{"formula": "TiWAl2Ru2", "sg": "Imm2, No. 44", "xc": "RPBE", "DOS within ~0.2 eV of EF [states/eV per atom]": 1.218}
{"formula": "HfNi2Si2", "sg": "I4/mmm, No. 139", "xc": "DFT-PBE", "DOS within ~0.2 eV of EF [states/eV per atom]": 0.524, "directionally averaged bare plasma frequency [eV]": 5.306, "unscreened plasma energy in the basal plane [eV]": 4.649, "intraband plasma energy for polarisation parallel to the c axis [eV]": 6.423, "(ρλ)_avg over directions [10⁻¹⁶ Ω m²]": 9.872, "in-plane ρλ product [10⁻¹⁶ Ω m²]": 11.89}
{"formula": "Ni2GeSi", "sg": "Pmc21, No. 26", "case": "uniaxial [001] strain of +1%", "xc": "DFT-PBE", "distance from Si to its farthest first-shell neighbor [Å]": 2.786, "average transverse strain [%]": -0.306}
{"formula": "MoTe2", "case": "sheet", "xc": "PBE+SOC", "EA [eV]": 3.7}
{"formula": "Pt2NCl", "sg": "P-4m2", "case": "-0.8% biaxial strain in the (001) plane", "xc": "PET-OMat-S (machine-learned potential)", "lowest ω_opt(Γ) (< 0 if imaginary) [cm⁻¹]": 99.71}
{"formula": "hexagonal vanadium disilicide", "case": "(0001) biaxial strain, ε = +1%", "xc": "PET-OMAD-S (machine-learned potential)", "atomic volume [Å3/atom]": 13, "expt.": "unstrained VSi2 (P6422): volume = 12.82 Å³/atom (diffraction)"}
{"formula": "CoIr", "sg": "R-3m", "xc": "DFT-PBEsol", "remark": "not the ground state", "Fermi-surface average of vF [10⁵ m/s]": 4.056, "largest local spin magnetic moment μ_spin [Bohr magnetons]": 1.285, "directionally averaged bare plasma frequency [eV]": 7.897, "unscreened plasma energy in the basal plane [eV]": 8.060, "intraband plasma energy for polarisation parallel to the c axis [eV]": 7.561}
{"formula": "TaMo2N3", "sg": "P-6m2, No. 187", "xc": "PET-OMat-S (machine-learned potential)", "atomic volume [Å3/atom]": 10}
{"formula": "HfTi2ZrSi4", "sg": "Pmmm", "xc": "DFT-r2SCAN", "atomic volume [Å3/atom]": 16}
{"formula": "NbRh", "sg": "P4/mmm", "xc": "DFT-PBE", "in-plane ρλ product [10⁻¹⁶ Ω m²]": 5.864, "(ρλ)_c [10⁻¹⁶ Ω m²]": 5.673}
{"formula": "InGaN2", "sg": "P-4m2, No. 115", "xc": "B3LYP", "calculated lowest direct band-gap energy E_dir [eV]": 1.652, "expt.": "In0.5Ga0.5N (alloy, wurtzite, P63mc): band gap = 1.75 eV (film, 295 K, optical absorption)"}
{"formula": "GaAl2PAs2", "sg": "I-4m2", "xc": "PBE+D3(BJ)", "remark": "without LO-TO splitting", "maximum zone-center phonon frequency (no LO-TO splitting) [cm⁻¹]": 420}
{"formula": "zirconium germanate (ZrGeO4)", "sg": "I41/a, No. 88", "xc": "DFT-PBEsol", "remark": "without LO-TO splitting", "maximum zone-center phonon frequency (no LO-TO splitting) [cm⁻¹]": 764, "expt.": "highest zone-centre phonon = 802 cm⁻¹ (powder, Raman spectroscopy)"}
{"formula": "AuSn8Sb", "sg": "C222", "case": "-0.8% biaxial strain in the (001) plane", "xc": "DFT-r2SCAN", "remark": "doubtful: the k-mesh, or the interpolation on it, may be too coarse", "DOS within ~0.2 eV of EF [states/eV per atom]": 0.490}
{"formula": "Pb2SSe", "sg": "P3m1, No. 156", "xc": "DFT (LDA)", "atomic volume [Å3/atom]": 32}
{"formula": "SiSeI2", "sg": "C2/m, No. 12", "case": "in the unit cell of SiSeBr2", "xc": "DFT-PBE", "calculated band gap [eV]": 0.0}